## Ag2Ba2CS (P-6m2, #187)
LAK results
remark: doubtful
D(E) averaged from about 0.2 eV below to about 0.2 eV above EF: 0.072 states/eV per atom

## Sn2SrSi2 (P-3m1, #164), +2.25% uniaxial strain along [0001], other dimensions held
LDA results
remark: doubtful
D(E) averaged from about 0.2 eV below to about 0.2 eV above EF: 0.266 states/eV per atom

## RuRe4 (I4/mmm), at 3 GPa
LAK results
D(E) averaged from about 0.2 eV below to about 0.2 eV above EF: 0.828 states/eV per atom

## CoRh (P-6m2, #187), -1% biaxial strain in the (0001) plane
LDA results
D(E) averaged from about 0.2 eV below to about 0.2 eV above EF: 1.557 states/eV per atom
Fermi-surface average of vF: 2.914 10⁵ m/s
spin polarization ratio near the Fermi energy: 18.85 %
highest spin moment of any atom: 1.475 μ_B

## Ga2S2Se (P-3m1, #164)
PBE+D3(BJ) results
D(E) averaged from about 0.2 eV below to about 0.2 eV above EF: 0.388 states/eV per atom

## InBiO2Se (I4mm, #107)
WC results
D(E) averaged from about 0.2 eV below to about 0.2 eV above EF: 0.181 states/eV per atom

## NiCo3Mn (R3m, #160), at 6 GPa
PBEsol results
D(E) averaged from about 0.2 eV below to about 0.2 eV above EF: 1.321 states/eV per atom
spin polarization ratio near the Fermi energy: -22.29 %
highest spin moment of any atom: 1.528 μ_B

## MoNaO2 (R-3m, #166)
r2SCAN results
D(E) averaged from about 0.2 eV below to about 0.2 eV above EF: 0.255 states/eV per atom
Fermi-surface average of vF: 6.558 10⁵ m/s

## MoAs (I4_1md, #109)
RPBE results
D(E) averaged from about 0.2 eV below to about 0.2 eV above EF: 0.699 states/eV per atom
Fermi-surface average of vF: 3.424 10⁵ m/s

## MoP (P-6m2)
revTPSS results
D(E) averaged from about 0.2 eV below to about 0.2 eV above EF: 0.379 states/eV per atom
Fermi-surface average of vF: 6.382 10⁵ m/s

## Ni3Co (I4/mmm, #139), +3% uniaxial strain along [001]
PBEsol results
D(E) averaged from about 0.2 eV below to about 0.2 eV above EF: 1.255 states/eV per atom
Fermi-surface average of vF: 2.652 10⁵ m/s
spin polarization ratio near the Fermi energy: -73.68 %
highest spin moment of any atom: 1.739 μ_B
E_strain: 5.545 meV per atom
σ (uniaxial, tension positive): 6.121 GPa
observed: unstrained Ni3Co (alloy, Fm-3m): ordered moment = 1.9 μB (for Co, neutron diffuse scattering)

## Ti2LuScO6 (P-3m1, #164), at 5 GPa
PBEsol results
D(E) averaged from about 0.2 eV below to about 0.2 eV above EF: 0.437 states/eV per atom
spin polarization ratio near the Fermi energy: 46.45 %
highest spin moment of any atom: 0.392 μ_B

## B2 OsTi
PBEsol results
D(E) averaged from about 0.2 eV below to about 0.2 eV above EF: 0.193 states/eV per atom
Fermi-surface average of vF: 7.755 10⁵ m/s

## Ni6CoPd (R-3m, #166)
vdW-DF-C09 results
D(E) averaged from about 0.2 eV below to about 0.2 eV above EF: 1.626 states/eV per atom
spin polarization ratio near the Fermi energy: -68.32 %
highest spin moment of any atom: 1.846 μ_B

## ReWSe3Te (P3m1, #156)
PBEsol results
D(E) averaged from about 0.2 eV below to about 0.2 eV above EF: 0.527 states/eV per atom
spin polarization ratio near the Fermi energy: 10.25 %
highest spin moment of any atom: 0.272 μ_B

## CaHfRu4Ge4 (C2/m), +1.2% shear strain between [001] and [010]
MS2 results
D(E) averaged from about 0.2 eV below to about 0.2 eV above EF: 0.490 states/eV per atom

## VScSe2Te2 (P-6m2, #187), -1% biaxial strain in the (0001) plane
PBE+D3(BJ) results
D(E) averaged from about 0.2 eV below to about 0.2 eV above EF: 0.531 states/eV per atom
spin polarization ratio near the Fermi energy: -31.05 %
highest spin moment of any atom: 0.805 μ_B
E_strain: 1.318 meV per atom
mean in-plane normal stress in the tension-positive convention: -1.005 GPa

## GePbCSn (P3m1, #156), -1.5% biaxial strain in the (0001) plane
PBEsol results
remark: doubtful
D(E) averaged from about 0.2 eV below to about 0.2 eV above EF: 0.272 states/eV per atom
Fermi-surface average of vF: 4.149 10⁵ m/s

## Ni2Fe (Cmmm, #65)
revTPSS results
D(E) averaged from about 0.2 eV below to about 0.2 eV above EF: 0.777 states/eV per atom
spin polarization ratio near the Fermi energy: -60.32 %
highest spin moment of any atom: 2.805 μ_B

## antiperovskite MgCNi3, -2.4% biaxial strain in the (001) plane
PBEsol results
D(E) averaged from about 0.2 eV below to about 0.2 eV above EF: 0.827 states/eV per atom
E_strain: 16.20 meV per atom
mean in-plane normal stress in the tension-positive convention: -10.62 GPa

## bct In
PBE results
D(E) averaged from about 0.2 eV below to about 0.2 eV above EF: 0.432 states/eV per atom
Fermi-surface average of vF: 15.62 10⁵ m/s

## D022 Al3Mo
PBE results
D(E) averaged from about 0.2 eV below to about 0.2 eV above EF: 0.759 states/eV per atom
Fermi-surface average of vF: 3.124 10⁵ m/s

## WPtS4 (P-6m2)
r2SCAN+D3(BJ) results
D(E) averaged from about 0.2 eV below to about 0.2 eV above EF: 0.436 states/eV per atom

## Al2RhFe (Fm-3m, #225), on the lattice of LiRhAl2
PBEsol results
remark: doubtful
D(E) averaged from about 0.2 eV below to about 0.2 eV above EF: 0.685 states/eV per atom
highest spin moment of any atom: 0.000 μ_B
spin polarization ratio near the Fermi energy: -21.42 %

## Cu3Au-type Pt3Ti, -1.2% biaxial strain in the (001) plane
AM05 results
D(E) averaged from about 0.2 eV below to about 0.2 eV above EF: 0.384 states/eV per atom
Fermi-surface average of vF: 2.798 10⁵ m/s
E_strain: 5.659 meV per atom
mean in-plane normal stress in the tension-positive convention: -5.232 GPa

## NbSeS, atomically thin sheet
PBE results
D(E) averaged from about 0.2 eV below to about 0.2 eV above EF: 0.935 states/eV per atom
average in-plane Young's modulus Y2D: 84.37 N/m

## Pb3Al2Cd3C2 (P-6m2, #187), at 3 GPa
r2SCAN+D3(BJ) results
D(E) averaged from about 0.2 eV below to about 0.2 eV above EF: 0.413 states/eV per atom

## Mo2NbW (P2/m, #10)
TPSS results
D(E) averaged from about 0.2 eV below to about 0.2 eV above EF: 0.447 states/eV per atom
Fermi-surface average of vF: 7.417 10⁵ m/s

## WMoN2 (P3m1), +1.2% uniaxial strain along [11-20]
PBEsol results
D(E) averaged from about 0.2 eV below to about 0.2 eV above EF: 0.341 states/eV per atom
E_strain: 2.373 meV per atom
σ (uniaxial, tension positive): 6.407 GPa

## CoPt3Ge2Si2 (Pm)
PBEsol results
D(E) averaged from about 0.2 eV below to about 0.2 eV above EF: 0.314 states/eV per atom

## Zn2TlNaH6 (P4/mmm, #123), at 5 GPa
PBE results
D(E) averaged from about 0.2 eV below to about 0.2 eV above EF: 0.071 states/eV per atom

## ordered PtNiGe0.5Si1.5 (Pm, #6), +1.5% uniaxial strain along [010]
PBEsol results
D(E) averaged from about 0.2 eV below to about 0.2 eV above EF: 0.238 states/eV per atom
E_strain: 1.317 meV per atom
σ (uniaxial, tension positive): 2.072 GPa